Computed values

KSbSe2 [P2/c] | GGA-PBEsol | computed min. direct gap: 1.143 eV
intermetallic AlCu [P63/mmc], Au replacing Cu (Au_{Cu}), 1 out of 18 | GGA-PBEsol (remark: doubtful) | electronic density of states near the Fermi level (within about 0.4 eV): 0.236 states/eV per atom
Al, (0001)-cut slab, approximately 12 Å thick, with Co on the outermost Al sites | GGA-PBE (remark: doubtful) | vacuum work function: 4.65 eV
CoNiCdGe (cobalt nickel cadmium germanide) [P4mm] | GGA-PBEsol | electronic density of states near the Fermi level (within about 0.2 eV): 0.572 states/eV per atom | mean Fermi velocity ⟨vF⟩: 3.699 10⁵ m/s | Voigt–Reuss–Hill shear modulus: 57.80 GPa | polycrystalline Young's modulus (Hill): 154.0 GPa | elastic stiffness constant C11: 224.1 GPa | elastic stiffness constant C12: 127.8 GPa
ordered In0.375Ga0.625N [P3m1], Cd replacing Ga (Cd_{Ga}) (site 3 of 5), 1 out of 15 | GGA-PBEsol | substitution energy E_sub: 3.19 eV
face-centered cubic Ag, (110) face, 11.7 Å thick film | PET-OMat-S (machine-learned potential) | surface energy σ: 0.84 J/m² [experiment: Ag (Fm-3m): mean surface energy = 1.14 J/m²]
Hf2ZrC3 [C2/m] | vdW-DF-C09 (remark: doubtful: it includes the strain energy of another functional's geometry) | formation energy: -1.08 eV atom⁻¹
hexagonal GaTe [P63/mmc], sheet, 3 layers | r2SCAN+D3(BJ) | ionization potential: 4.96 eV [experiment: GaTe (C2/m): ionisation energy = 4.95 eV]
ordered Bi2S1.5Te1.5 [C2/m], free-standing 2D crystal, 1L nanosheet | DFT-LDA | conduction band minimum below the vacuum level: 5.32 eV
TiWGe2Si2 [C2] | r2SCAN+rVV10 | electronic density of states near the Fermi level (within about 0.4 eV): 0.327 states/eV per atom
ZnO (zinc oxide) [P42/mnm] | RPBE (remark: doubtful: it includes the strain energy of another functional's geometry) | formation energy: -1.28 eV atom⁻¹ [experiment: ZnO (P63mc): formation enthalpy = -348 kJ/mol (298 K)]
rock-salt GeC [Fm-3m], N replacing C (N_{C}), 1 out of 16 | r2SCAN meta-GGA | lattice constant a: 4.337 angstrom | mean dopant–neighbour distance over the 6 closest atoms: 2.183 angstrom | relative change in volume per atom: -0.458 %
Mo2V2SeTe7 [P3m1], neutral missing Te atom (Va_{Te}) (site 6 of 7), 36 atoms per supercell | HSE06 hybrid DFT | net magnetic moment of the simulation cell (spin only): 8.113 μB | largest on-site spin moment: 2.010 μB
ZrCl3 [P63/mcm] | r2SCAN+rVV10 (remark: doubtful) | electronic density of states near the Fermi level (within about 0.4 eV): 0.218 states/eV per atom
cotunnite (PbCl2) | GGA-PBEsol | computed VBM–CBM gap: 3.74 eV [experiment: band gap = 4.86 eV (probably a direct gap, at an unstated temperature, from optical spectra, on microcrystals embedded in NaCl)]
intermetallic NiFe [P-6m2], (11-20) face, 7.4 Å thick film | GGA-PBEsol | vacuum work function: 4.35 eV
PdNi [R-3m], (10-11) surface, 9.3 Å film | GGA-PBE | electronic density of states near the Fermi level (within about 0.2 eV): 1.637 states/eV per atom | spin polarisation near the Fermi level: -68.81 % | largest on-site spin moment: 0.875 μB
Sn3S2Se4 [Cm], sheet, 1 layer | PBE+D3(BJ) (remark: doubtful) | mh* (harmonic average over directions): 0.423 m_e
anti-CdI2-type Ag2O | BLYP | mean atomic volume: 15.8 Å3/atom [experiment: Ag2O (Pn-3m): volume = 17.98 Å³/atom (diffraction)]
ferroelectric LiNbO3, neutral Li-on-Nb antisite defect (Li_{Nb}), 40-atom cell, chemical potentials of the pure elements | GGA-PBEsol (remark: doubtful: it includes the strain energy of another functional's geometry) | defect formation energy: 12.41 eV
Pt3S2Se4 [C2/m], neutral S interstitial, 27-atom cell | GFN1-xTB (tight binding) | electronic density of states near the Fermi level (within about 0.4 eV): 0.313 states/eV per atom
InB3P2Sb2 [R3m], Cd replacing In (Cd_{In}), 1 out of 4 | GGA-PBE (remark: doubtful) | substitution energy E_sub: -0.14 eV
InGaAlP3 (indium gallium aluminum phosphide) [P3m1], (11-20) face, 5.9 Å thick film | WC | conduction band minimum below the vacuum level: 4.91 eV
InAlPAs [R3m], neutral As self-interstitial (As_{i}), 32 atoms per supercell | r2SCAN meta-GGA | maximum host-atom displacement: 0.710 angstrom
WMoSi4 [P4/mmm], (101) surface, 11.9 Å film | GGA-PBEsol | mean nearest-neighbor separation: 2.553 angstrom | separation of the film's two opposite outermost atomic planes: 10.61 angstrom | minimum atomic pair distance r_min: 2.515 angstrom
FeCoSi4 [R-3m], (11-20) surface, 3.8 Å film | GGA-PBEsol (remark: doubtful) | computed VBM–CBM gap: 0.00 eV
Mg2ZnO3 (magnesium zinc oxide) [C2/m], (100) face, 19.2 Å thick film | PBE+D3(BJ) (remark: doubtful: it includes the strain energy of another functional's geometry) | surface energy σ: 1.32 J/m²
Cs3P2Br9 [P-3m1] | r2SCAN meta-GGA | mean atomic volume: 34.3 Å3/atom
Nb2WCN2 [Amm2], Bi replacing Nb (Bi_{Nb}) (next to 2 C and 4 N), 1 out of 10 | AM05 | electronic density of states near the Fermi level (within about 0.4 eV): 0.179 states/eV per atom
TiWO4 [I-4m2], (100) surface, 3.9 Å film | GGA-PBEsol | surface energy σ: 0.89 J/m²
LiMnPO4 [I-4], (100) face, 12.1 Å thick film | DFT-LDA | ionization potential: 5.72 eV
HfSiC2 [P63mc], (11-20) face, 5.0 Å thick film | HSE06@PBE | computed VBM–CBM gap: 0.92 eV